DFT results

PBE predicts that the (0001) face of hcp rhodium (P63/mmc, #194) (t_film = 15.2 Å) has a density of states within about 0.2 eV of the Fermi level of 1.760 states/eV per atom. PBE0@PBE predicts that a freestanding sheet of boron nitride (P-6m2, #187) (2L) has a theoretical smallest direct gap of 6.652 eV. When BN (hexagonal (h-BN), P63/mmc) is measured, the smallest direct gap is 6.4 eV (film, 300 K, photocurrent spectroscopy). PBEsol gives a (110)-oriented film of ScAg (thickness ≈ 7 Å, Mg substituted for the outermost Sc) a work function of 3.77 eV. PBE predicts that the (11-20) face of CoRh (P-6m2, #187) (t_film = 6.6 Å) has a surface energy of 2.31 J/m2. HSE06@PBE gives a Ge_Si^0 center in Ge2SiN4 (Cc, #9) (supercell of 28 atoms) a theoretical widest gap near the Fermi level of 3.619 eV and a theoretical gap between filled and empty levels of 3.619 eV. PBE predicts that an In_P^0 center (site 2 of 3) in Ga2In4P3As3 (P1, #1) (24 atoms per supercell, pure elements as reference) (remark: doubtful) has a defect formation energy of 1.82 eV. RPBE gives SnMg4SiO8 (F-43m, #216) (remark: doubtful: it includes the strain energy of another functional's geometry) an energy of mixing from Mg2SnO4 and Mg2SiO4 in the Fd-3m structure of 28.75 meV/atom. PBEsol gives the (010) surface of VO2 (Pnma) (3.8 Å film) a mean distance to the nearest neighbour of 1.772 Å, a distance between the film's outermost nuclei of 2.334 Å and a shortest distance between two atoms of 1.763 Å. MACE-MPA-0 (machine-learned potential) predicts that the (0001) face of InScO3 (R-3, #148) (t_film = 4.7 Å) has a surface energy of 1.34 J/m2. PBE predicts that the (100) surface of HgCd2SeTe2 (I-4m2) (4.6 Å film) has an ionization energy of 5.26 eV. r2SCAN predicts that a Bi_Zn^0 center in BiZnK (P4/nmm, #129) (24 atoms per supercell, pure elements as reference) (remark: doubtful) has a defect formation energy of 0.95 eV. PBEsol predicts that a (100)-oriented film of Al4Sr (thickness ≈ 9 Å, Ba substituted for the outermost Sr) (remark: doubtful) has a density of states within about 0.2 eV of the Fermi level of 0.449 states/eV per atom. PBEsol predicts that the (100) face of MoTi (Cmmm, #65) (t_film = 7.8 Å) has a theoretical band gap of 0.00 eV. WC gives the (001) surface of Pd (Fm-3m) (15.5 Å film) a work function of 5.08 eV. When Pd (Fm-3m) is measured, the work function is 5.12 eV (given as chemical potential of solid metal). r²SCAN+D3(BJ) predicts that a freestanding sheet of 4H-tin diselenide (3L) has a theoretical band gap of 0.78 eV. When bulk SnSe2 (P-3m1) is measured, the band gap is 1.02 eV. PBE predicts that the (110) face of zinc-blende iron mononitride (t_film = 9.0 Å) has a mean distance to the nearest neighbour of 1.796 Å, a distance between the film's outermost nuclei of 7.601 Å and a shortest distance between two atoms of 1.752 Å. PBE gives the (110) face of B1 lithium chloride (t_film = 10.7 Å) an ionization energy of 6.79 eV. PBEsol predicts that a V_Al^0 center in AlAg2Sc (Fm-3m, #225) (supercell of 32 atoms) has a mean outward shift of the defect site's first shell of neighbours of -0.005 Å and a largest shift of a host atom of 0.020 Å. r2SCAN gives germanium dioxide (P6322, #182) a highest zone-centre vibration of the computed cell of 1090 cm⁻¹. PBEsol gives Bi6SrBa (P4/mmm, #123) a density of states within about 0.4 eV of the Fermi level of 0.557 states/eV per atom. revPBE gives the (110) face of HfSnO4 (I41md, #109) (t_film = 9.7 Å) a theoretical smallest direct gap of 2.490 eV. LDA gives a (001)-oriented film of hafnium oxide (thickness ≈ 8 Å, Si substituted for the outermost Hf) a theoretical band gap of 3.21 eV. PBEsol predicts that GeSiO4 (I41md, #109) has a theoretical widest gap near the Fermi level of 3.113 eV and a theoretical gap between filled and empty levels of 3.113 eV. PBEsol predicts that a V_S^0 center in a sheet of zirconium disulfide (in-plane biaxial strain ε = -0.75%, 36-atom cell, S-rich limit) has a defect formation energy of 2.83 eV.